DFT results

When Pd3Si4 (R-3m) (biaxially strained by +2.4% in the (0001) plane) is calculated with r2SCAN, the lattice constant a is 3.890 Å, the lattice constant c is 26.00 Å, the density is 6.312 g/cm³, the mean distance to the nearest neighbour is 2.490 Å, the shortest distance from Si to its first shell of neighbours is 2.426 Å and the longest distance from Si to its first shell of neighbours is 2.671 Å.
When TlYB2O6 (R-3) is calculated with HSE06, the lattice constant a is 4.963 Å, the lattice constant c is 16.38 Å, the density is 5.856 g/cm³ and the mean distance to the nearest neighbour is 1.554 Å.
When C8H12N4 (P-1) (under an applied pressure of 0.5 GPa) is calculated with r2SCAN+D3(BJ), the lattice constant a is 5.175 Å, the lattice constant b is 5.971 Å, the lattice constant c is 7.285 Å, the density is 1.281 g/cm³, the mean distance to the nearest neighbour is 1.142 Å and the shortest distance from C to its first shell of neighbours is 1.087 Å. When C8H12N4 (P-1) is measured, a = 5.422, b = 6.157, c = 7.628 Å (183 K, X-ray diffraction, on the paper's own axes).
When CaCsSbCl6 (P312) is calculated with HSE06, the lattice constant a is 7.110 Å, the lattice constant c is 7.663 Å, the density is 2.512 g/cm³ and the mean distance to the nearest neighbour is 2.767 Å.
When GaCu2Ni3 (Cmmm) (+1% uniaxial strain parallel to [001]) is calculated with r2SCAN, the lattice constant a is 3.668 Å, the lattice constant b is 10.87 Å, the lattice constant c is 3.372 Å, the density is 9.210 g/cm³, the mean distance to the nearest neighbour is 2.465 Å and the shortest distance from Ga to its first shell of neighbours is 2.469 Å.
We ran r2SCAN on Cd5OTe4 (I-4m2) (-1.2% uniaxial strain along [001]) and found that its lattice constant a is 4.507 Å, its lattice constant c is 29.58 Å, its density is 6.015 g/cm³, its mean distance to the nearest neighbour is 2.671 Å, its shortest distance from Cd to its first shell of neighbours is 2.332 Å and its longest distance from Cd to its first shell of neighbours is 2.818 Å.
We ran HSE06+D3 on C10H4N2S2 (P-1) (biaxially strained by +0.5% in the (010) plane) and found that its lattice constant a is 3.899 Å, its lattice constant b is 7.467 Å, its lattice constant c is 8.184 Å, its density is 1.534 g/cm³, its mean distance to the nearest neighbour is 1.235 Å and its shortest distance from N to its first shell of neighbours is 1.158 Å.
We ran HSE06 on ZrK2Cl4Br2 (I4/m) and found that its lattice constant a is 7.299 Å, its lattice constant c is 10.75 Å, its density is 2.732 g/cm³ and its mean distance to the nearest neighbour is 2.688 Å.
When Cr5B3 (I4/mcm) (under an applied pressure of 6 GPa) is calculated with r2SCAN, the lattice constant a is 5.377 Å, the lattice constant c is 9.799 Å, the density is 6.855 g/cm³, the mean distance to the nearest neighbour is 2.065 Å, the shortest distance from Cr to its first shell of neighbours is 2.133 Å and the longest distance from Cr to its first shell of neighbours is 2.239 Å. In experiments on Cr5B3 (Cr5B3 type, I4/mcm) at ambient pressure, a = 5.46 Å.
We ran r2SCAN+D3(BJ) on C18H14O2Se2 (P-1) (under an applied pressure of 4 GPa) and found that its lattice constant a is 3.551 Å, its lattice constant b is 9.593 Å, its lattice constant c is 10.05 Å, its density is 2.190 g/cm³, its mean distance to the nearest neighbour is 1.171 Å and its shortest distance from Se to its first shell of neighbours is 1.857 Å.
We ran HSE06+D3 on PtS2 (R-3m) (under an applied pressure of 4 GPa) and found that its lattice constant a is 3.473 Å, its lattice constant c is 17.13 Å, its density is 7.217 g/cm³, its mean distance to the nearest neighbour is 2.354 Å, its shortest distance from Pt to its first shell of neighbours is 2.354 Å and its longest distance from Pt to its first shell of neighbours is 2.354 Å. Experimentally, PtS2 (P-3m1) at ambient pressure has a density of 7.66 g/cm³ (298 K).
When SnCu2GeO6 (Pmm2) (biaxially strained by -1% in the (001) plane) is calculated with r2SCAN+D3(BJ), the lattice constant a is 3.046 Å, the lattice constant b is 7.701 Å, the lattice constant c is 4.997 Å, the density is 5.871 g/cm³, the mean distance to the nearest neighbour is 1.878 Å and the shortest distance from Sn to its first shell of neighbours is 1.953 Å.
When C4H6AuF6N2P (Pa-3) is calculated with rVV10, the lattice constant a is 9.707 Å, the density is 3.079 g/cm³, the mean distance to the nearest neighbour is 1.345 Å, the shortest distance from P to its first shell of neighbours is 1.647 Å and the longest distance from P to its first shell of neighbours is 1.647 Å. Measurements on C4H6AuF6N2P (Pa-3) find a = 9.81 Å (90 K, diffraction).
We ran r2SCAN+rVV10 on β-SnSe (+2% uniaxial strain parallel to [001]) and found that its lattice constant a is 4.210 Å, its lattice constant b is 11.80 Å, its lattice constant c is 4.318 Å, its density is 6.123 g/cm³, its mean distance to the nearest neighbour is 2.702 Å and its shortest distance from Se to its first shell of neighbours is 2.702 Å. Experimentally, unstrained SnSe (Pnma) has a density of 6.17 g/cm³ (273 K).
When CdZnFr2As2 (P-6m2) (biaxially strained by +1% in the (0001) plane) is calculated with r2SCAN, the lattice constant a is 4.486 Å, the lattice constant c is 12.01 Å, the density is 6.141 g/cm³, the mean distance to the nearest neighbour is 3.039 Å, the shortest distance from Fr to its first shell of neighbours is 3.936 Å and the longest distance from Fr to its first shell of neighbours is 4.486 Å.
When ZnBeTe2 (I-42d) is calculated with HSE06, the lattice constant a is 5.903 Å, the lattice constant c is 11.67 Å, the density is 5.383 g/cm³ and the mean distance to the nearest neighbour is 2.501 Å.